Calculated properties

Formula  Space group  Method  Remark  Mean atomic volume [Å3/atom]  observed
Cd4Ca4AsP3Cl4  P-6m2  PET-OMat-S+D3(BJ) (machine-learned potential)  -  27.0  -
Cd4SeSTe2  Pm  DFT (PBEsol)  -  30.2  -
rhombohedral CdMg8O10Zn  #166  DFT (PBE)  -  10.0  -
NaCl-type LuS  -  PET-OMAD-S (machine-learned potential)  -  18.8  volume 19.21 Å³/atom (diffraction)
tetragonal O4TiV  #119  SevenNet-l3i5 (machine-learned potential)  -  11.6  -
trigonal AlHfN2  #164  DFT (PBE)  -  10.4  -
TiNiSi4  R-3m  DFT (PBE)  -  14.9  -
RbKBi4  I-4m2  PET-MAD-S 1.6 (machine-learned potential)  doubtful  36.4  -
cubic Hg4Se3Te  #215  r2SCAN+D3(BJ)-ATM  -  30.6  -
BiSbSe3  R3m  PBE+D3(BJ)  -  27.1  -
Cs2HfCl6  Fm-3m  SevenNet-l3i5 (machine-learned potential)  -  34.5  -
orthorhombic MoTe4W  #51  vdW-DF  -  29.3  -
cubic HfN4Zr3  #221  DFT (PBE)  -  12.1  -
rhombohedral CoFe  #166  DFT (PBE)  -  11.5  CoFe (Pm-3m): volume 11.66 Å³/atom (diffraction)
tetragonal Al8CuNiZn2  #89  DFT (PBEsol)  -  14.9  -
monoclinic Hf2NbO8Ti  #12  DFT (PBE)  -  12.1  -
AlInB4N6  Cm  PET-MAD-S 1.6 (machine-learned potential)  -  9.8  -
TaNb3O10  Pm  DFT (PBE)  -  17.9  -
ilmenite CdO3Sn  #148  vdW-DF  -  14.3  -
W7Mo  P-4m2  GFN1-xTB (tight binding)  -  17.8  -
orthorhombic Al4InSb5  #44  PET-OMat-S (machine-learned potential)  -  31.4  -
hexagonal AsLi3  #191  DFT (PBE)  -  21.9  AsLi3 (P63/mmc): volume 16.27 Å³/atom (diffraction)
trigonal Al2AsSb  #156  DFT (PBEsol)  -  26.0  -
monoclinic GeSn2Te3  #12  PET-OMat-S (machine-learned potential)  -  30.8  -